{"formula": "Nb2MoCrN4", "sg": "Pm", "xc": "BEEF-vdW", "electronic density of states near the Fermi level (within about 0.4 eV) [states/eV per atom]": 0.344, "maximum local spin moment [μ_B]": 2.230}
{"formula": "Bi2S3", "sg": "P-1", "case": "neutral S vacancy (4-fold site), 30-atom cell, S-rich", "xc": "HSE06", "remark": "doubtful: it includes the strain energy of another functional's geometry", "formation energy E_f [eV]": 1.4}
{"formula": "Ca2Pt4Al3Si", "sg": "P-4m2", "case": "neutral Ca-on-Pt antisite (site 1 of 3), 30-atom cell, from the pure elements", "xc": "PBEsol", "formation energy E_f [eV]": 2.9}
{"formula": "Zr4NbCN4", "sg": "R-3m", "case": "neutral Nb-on-Zr antisite (next to 6 N), 30-atom cell", "xc": "TM", "electronic density of states near the Fermi level (within about 0.4 eV) [states/eV per atom]": 0.289}
{"formula": "In2Al4P3Sb3", "sg": "P3m1", "case": "Zn_In (next to 3 P and 1 Sb), 1-in-8 replacement", "xc": "PBEsol", "remark": "doubtful: the moment doesn't fit the electron count, so bands are partly filled on this k-mesh", "net spin magnetisation per cell [μ_B]": 0.555, "maximum local spin moment [μ_B]": 0.067}
{"formula": "Ti2WRu", "sg": "P4/mmm", "case": "(110)-oriented surface, 4.3 Å thick film", "xc": "r²SCAN+SOC", "WF [eV]": 4.1}
{"formula": "GdCuO3", "sg": "Pnma", "case": "(100)-oriented surface, 12.5 Å thick film", "xc": "HISS", "magnetization M [μB per atom]": 1.4}
{"formula": "Ta2NbIr", "sg": "P4_2/mmc", "case": "V_Ta^{×}, 32-atom supercell, referenced to the pure elements", "xc": "OFR2", "remark": "doubtful: it includes the strain energy of another functional's geometry", "formation energy E_f [eV]": 3.4}
{"formula": "Y4GaAsS2", "sg": "P2/m", "case": "P_S (site 2 of 2), 1-in-8 replacement", "xc": "PBEsol", "substitutional energy [eV]": 1.0}
{"formula": "TlAsTe2", "sg": "R3m", "case": "(11-20) surface, 4.2 Å film", "xc": "HSE03", "theoretical Eg^dir [eV]": 1.534}
{"formula": "Y4Pd3Ge", "sg": "Pmm2", "case": "V_Ge^{×}, 32-atom supercell", "xc": "r²SCAN+D3(BJ)", "electronic density of states near the Fermi level (within about 0.4 eV) [states/eV per atom]": 0.645}
{"formula": "Fe5Pt2PdNi2", "sg": "P4/mmm", "xc": "PBEsol", "unit-cell edge length a [Å]": 2.625, "c-axis lattice parameter [Å]": 17.98, "volumetric mass density [g/cm^3]": 11.97, "mean nearest-neighbour distance [Å]": 2.540, "separation of the closest pair of atoms [Å]": 2.480}
{"formula": "Nb2Rh2AsP", "sg": "P2_1/m", "xc": "BEEF-vdW", "electronic density of states near the Fermi level (within about 0.4 eV) [states/eV per atom]": 0.660, "energy relative to the composition-weighted average of NbRhP and NbRhAs in their Pnma forms [meV atom⁻¹]": 1.122}
{"formula": "Co3PdNi3", "sg": "R3", "case": "Ag_Pd, 1-in-4 replacement", "xc": "PBEsol", "electronic density of states near the Fermi level (within about 0.4 eV) [states/eV per atom]": 1.137, "electron spin polarization in an energy window around EF [%]": -63.62, "net spin magnetisation per cell [μ_B]": 28.61, "maximum local spin moment [μ_B]": 1.753}
{"formula": "CdZn3Se2Te2", "sg": "R3m", "xc": "PET-OMat-S (machine-learned potential)", "remark": "without LO-TO splitting", "highest Γ-point phonon frequency [1/cm]": 211}
{"formula": "MgGa3", "sg": "Pm-3m", "case": "(111) surface, 4.8 Å film", "xc": "HSE06", "theoretical energy gap [eV]": 0.0}
{"formula": "WRu5", "case": "(10-10)-cut slab, t_film ≈ 8 Å, surface ∥ parent {11-20}_hex, Co replacing the outermost Ru", "xc": "r2SCAN", "WF [eV]": 4.7}
{"formula": "TiVMoCo", "sg": "F-43m", "case": "v_Ti^{×}, 32-atom supercell, referenced to the pure elements", "xc": "r2SCAN", "formation energy E_f [eV]": 3.5}
{"formula": "CaScCu2Ge2", "sg": "P-3m1", "xc": "r2SCAN", "volume [Å³ per atom]": 18}
{"formula": "ordered InP0.75Sb0.25", "sg": "P1", "case": "V_In^{×} (site 2 of 4), 32-atom supercell, referenced to the pure elements", "xc": "PBEsol", "formation energy E_f [eV]": 2.0}
{"formula": "Pt2Pd5Al", "sg": "Pbam", "case": "neutral Al vacancy, 32-atom cell", "xc": "HSE06", "electronic density of states near the Fermi level (within about 0.4 eV) [states/eV per atom]": 0.756}
{"formula": "AgAu2InSb2", "sg": "P-4m2", "case": "V_Au^{×}, 24-atom supercell", "xc": "r²SCAN+SOC", "electronic density of states near the Fermi level (within about 0.4 eV) [states/eV per atom]": 0.368}
{"formula": "black orthorhombic caesium lead iodide", "measured": "formation enthalpy -538.9 kJ/mol, or -1.117 eV/atom (solution calorimetry in DMSO)", "xc": "r2SCAN", "ΔEf [eV/atom]": -1.4}
{"formula": "Ni5Ge", "sg": "Cmme", "case": "(110)-oriented surface, 8.1 Å thick film", "xc": "r2SCAN", "magnetization M [μB per atom]": 0.4}
{"formula": "galena (PbS)", "case": "Er atom occupying a Pb lattice site, 1 out of 16", "xc": "PBEsol", "net spin magnetisation per cell [μ_B]": 2.031, "maximum local spin moment [μ_B]": 2.422}
{"formula": "CrSi2", "sg": "Fddd", "case": "neutral Cr vacancy, 36-atom cell", "xc": "r2SCAN", "average outward breathing displacement of the defect's nearest neighbours [Å]": -0.041, "largest displacement of a host atom [Å]": 0.089}
{"formula": "In2Al2PAs3", "sg": "P3m1", "case": "As_In^{×} (site 2 of 2), 32-atom supercell", "xc": "revTPSS", "theoretical widest gap in the density of states around EF [eV]": 0.347, "theoretical E_gap (HOMO-LUMO) [eV]": 0.347}
{"formula": "TiV5Sb2", "sg": "P-4m2", "case": "H_i^{×}, 32-atom supercell", "xc": "LDA", "electronic density of states near the Fermi level (within about 0.4 eV) [states/eV per atom]": 1.072}
{"formula": "Ta4WC5", "sg": "I4/mmm", "case": "(001)-oriented surface, 11.0 Å thick film", "xc": "PBEsol", "remark": "doubtful", "WF [eV]": 3.6}
{"formula": "YCuSi", "sg": "P-6m2", "xc": "r2SCAN", "ΔEf [eV/atom]": -0.7}
{"formula": "MgTaIrZn", "sg": "F-43m", "case": "(110)-oriented surface, 17.7 Å thick film", "xc": "GAM", "remark": "doubtful: it includes the strain energy of another functional's geometry", "surface energy σ [J/m^2]": 2.1}
{"formula": "tetradymite-type Bi2Se2Te", "case": "Li_Bi, 1-in-14 replacement", "xc": "LDA", "remark": "doubtful: it includes the strain energy of another functional's geometry", "substitutional energy [eV]": -0.1}